Within r2SCAN meta-GGA, La₄PtO₈ (space group Cmmm) (cell parameters taken from La₄NiO₈) is found to have a computed band gap Eg of 1.87 eV.

HfWO₅ (space group C2/m) (ordered Cm structure with 86% unlike-atom pairs) was studied in LAK, where its computed band gap Eg equals 2.78 eV.

KV₂S₂O (space group P4/mmm) was studied in GGA-PBEsol, where its cell volume per atom equals 17.2 Å³ per atom.

Within r2SCAN meta-GGA, BeCu₂GeS₄ (space group C2) is found to have a median optical excitation energy of 5.458 eV.

Within r2SCAN+rVV10, NbPt3S8 (space group P-3m1) (+1.2% biaxial strain in the (0001) plane) is found to have an electronic density of states near the Fermi level (within about 0.4 eV) of 0.196 states/eV per atom.

Gd₂InO₂ (space group I4/mmm) was studied in HSE06 hybrid DFT, where its computed band gap Eg equals 0.00 eV.

Within DFT-LDA, Ca₄Fe₄P₄CN₃ (space group I4mm) is found to have an electronic density of states near the Fermi level (within about 0.4 eV) of 0.436 states/eV per atom.

Experimentally, N2 (Pa-3) has an optical gap of 8.5 eV (film, 6 K, VUV absorption). N (space group Cmcm) was studied in vdW-DF3-opt1, where its computed Eg (direct) equals 7.229 eV.

BaSrRhPb (space group R3m) (cell parameters taken from BaSrRhGe) was studied in r2SCAN-L, where its computed band gap Eg equals 0.00 eV.

C6H11NO2 (space group Pna21) (at 8 GPa) was studied in TASK, where its computed Eg (direct) equals 5.674 eV.

GeSb₄S₇ (space group P-3m1) ((0001) biaxial strain, ε = +1.5%) was studied in HSE06 hybrid DFT, where its computed Eg (direct) equals 0.775 eV.

UPd₅Al₂ (space group I4/mmm) ((110) biaxial strain, ε = +0.75%) was studied in PBEsol+SOC, where its magnetic moment per atom equals 0.21 μ_B/atom.

CaMgC₂N₄ (space group R-3m) was studied in evGW0@r2SCAN, where its computed band gap Eg equals 6.03 eV.

Within GGA-PBEsol, thortveitite-type In₂Si₂O₇ (+1.6% strain along [001], no Poisson relaxation) is found to have a computed band gap Eg of 2.74 eV.

Within OFR2, HfNb₂In (space group P4/mmm) is found to have a computed band gap Eg of 0.00 eV.

Ti₆Ga₂O (space group Fm-3m) was studied in GGA-PBEsol, where its bulk modulus B equals 148 GPa.

TiZn₂Al₅ (space group C2/m) ((010) biaxial strain, ε = -2%) was studied in HSE06 hybrid DFT, where its cell volume per atom equals 15.7 Å³ per atom.

Y2ScBiS6 (space group C2/m) was studied in GGA-PBEsol, where its cell volume per atom equals 21.7 Å³ per atom.

Within r2SCAN meta-GGA, A15 Cr₃Ge ((111) biaxial strain, ε = -1.5%) is found to have a strain-induced change in total energy of 8.266 meV atom⁻¹ and a mean in-plane stress σ∥ (positive = tensile) of -7.615 GPa.

Ti₅WNi₄ (space group P4/mmm) was studied in MACE-MPA-0 (machine-learned potential), where its minimum optical phonon frequency ω_min at the Γ point (imaginary modes negative) equals 49.11 1/cm.

A nanosheet of PbI₂ (in-plane εxx = εyy = +0.5%) was studied in DFT-LDA, where its electron effective mass equals 0.23 m_e.

Within HSE06 hybrid DFT, HfTi₂SSe₅ (space group P3m1) (remark: doubtful: it includes the strain energy of another functional's geometry) is found to have a ΔEf of -1.37 eV/atom.

Within LDA (VWN), Co₄Si (space group I4/m) (parallel spins) is found to have a magnetic moment per atom of 0.73 μ_B/atom.

Within r2SCAN meta-GGA, UPdAs₂ (space group P4/nmm) (remark: doubtful: it includes the strain energy of another functional's geometry) is found to have a ΔEf of -0.78 eV/atom.

chalcopyrite ZnGeP2 (space group I-42d) (-1% biaxial strain in the (110) plane) was studied in HSE06 hybrid DFT (remark: doubtful), where its electron effective mass equals 0.33 m_e.

Within r2SCAN+rVV10, Pb2SnSiP4 (space group I-4) is found to have a mh* (harmonic average over directions) of 0.491 m_e.

Gd2Cu2S5 (space group P42/m) was studied in PBEsol+U+SOC, where its electronic density of states near the Fermi level (within about 0.4 eV) equals 0.305 states/eV per atom, its highest spin magnetic moment among all atomic sites equals 6.823 μB and its largest orbital moment magnitude on any atom equals 0.008 μB.

Within GGA-PBEsol, ordered YSc₀.₅Al₀.₅N₂ (space group C2/m) (under uniaxial strain of -1% in the [010] direction) is found to have a cell length a of 10.69 Å, a cell length b of 3.204 Å, a lattice constant c of 5.679 Å, a crystal density of 5.287 g cm⁻³, a mean NN distance of 2.227 Å and a shortest Y–X distance (X in the first shell) of 2.329 Å.

Within MACE-MPA-0 (machine-learned potential), CrTi3C2N2 (space group P3m1) (remark: without LO-TO splitting) is found to have an ω_max(Γ) of 581 1/cm.

ordered Ga₀.₈Al₀.₂As (space group I-4) was studied in r2SCAN meta-GGA, where its cell volume per atom equals 22.8 Å³ per atom.

Mo2VSe2Te4 (space group P3m1) was studied in revTPSS, where its magnetic moment per atom equals 0.11 μ_B/atom.

Within r2SCAN meta-GGA, ZnNbVO₆ (space group Cm) (under uniaxial strain of -1% in the [100] direction) (remark: doubtful) is found to have an electron effective mass of 2.46 m_e.